Computed values

- TiHf2Se3Te3 (space group Cm, #8): rev-vdW-DF2 average volume per atom 26.7 Å^3/atom
- Pb4CdS4Se (space group R3m, #160): GGA-PBEsol average volume per atom 25.0 Å^3/atom
- In5Sb3S (space group P63/mcm, #193): r²SCAN average volume per atom 26.9 Å^3/atom
- Zr3PO (space group R-3, #148), R-3 site ordering, fraction of unlike pairs = 62%: r²SCAN average volume per atom 17.5 Å^3/atom
- In6O (space group R-3m, #166): HSE average volume per atom 30.6 Å^3/atom
- Al3PdRh2Zr3 (space group P-62m, #189): r²SCAN average volume per atom 17.3 Å^3/atom
- AlFeCuTi (space group F-43m, #216): GGA-PBEsol average volume per atom 12.6 Å^3/atom
- beryllium diphosphide (space group P21/c, #14): r²SCAN average volume per atom 16.2 Å^3/atom
- ordered Cd0.5Hg0.5S0.5Se0.5 (space group Ima2, #46), (001)-plane biaxial strain: +2%: GGA-PBEsol average volume per atom 27.0 Å^3/atom
- Kr (space group Im-3m), at 3 GPa: r²SCAN+D3(BJ) average volume per atom 34.2 Å^3/atom
- distrontium iridium tetroxide (space group P4/mmm, #123), (100)-plane biaxial strain: -1%: MACE-MPA-0 (machine-learned potential) average volume per atom 16.5 Å^3/atom; vs expt.: unstrained Sr2IrO4 (I41/acd): volume = 13.89 Å³/atom (diffraction)
- PbCd2SnSe4 (space group Fmmm): GGA-PBEsol average volume per atom 24.8 Å^3/atom
- W3TaC2N2 (space group Cm, #8), +1.6% uniaxial strain parallel to [001]: r²SCAN average volume per atom 10.6 Å^3/atom
- ordered PbMg0.5Zn0.5Te2 (space group Pmmm, #47): GGA-PBEsol average volume per atom 29.3 Å^3/atom
- Sn3Pb3S4Se2 (space group P3m1, #156): r²SCAN+SOC (remark: doubtful: the cells may differ in a second way, such as a distortion that only some of them made, so their differences needn't come from the stated change) average volume per atom 26.7 Å^3/atom
- WFe5 (space group P-62m): EAM (force field) average volume per atom 12.0 Å^3/atom
- Al5CoRu5Nb (space group I-4m2, #119), at 3 gigapascals: r²SCAN+rVV10 average volume per atom 13.2 Å^3/atom
- SbAl4PAs4 (space group Imm2): r²SCAN average volume per atom 24.3 Å^3/atom
- Ca2Au5Al2 (space group P4/mmm), +0.5% biaxial strain in the (100) plane: SG4 average volume per atom 19.8 Å^3/atom
- SnVTa2Se8 (space group P3m1, #156), -3% uniaxial strain parallel to [11-20]: rev-vdW-DF2 average volume per atom 22.5 Å^3/atom
- AuAsSe (space group P21/m, #11), at 6 gigapascals: GGA-PBEsol average volume per atom 18.9 Å^3/atom
- ordered Mg0.25Zn0.75S0.25Te0.75 (space group R3m, #160): PET-OMat-S (machine-learned potential) average volume per atom 28.3 Å^3/atom
- HgCd2C3N6 (space group C2/m, #12): r²SCAN average volume per atom 13.6 Å^3/atom
- Fe7GaAl4 (space group P-3m1): GGA-PBEsol average volume per atom 11.9 Å^3/atom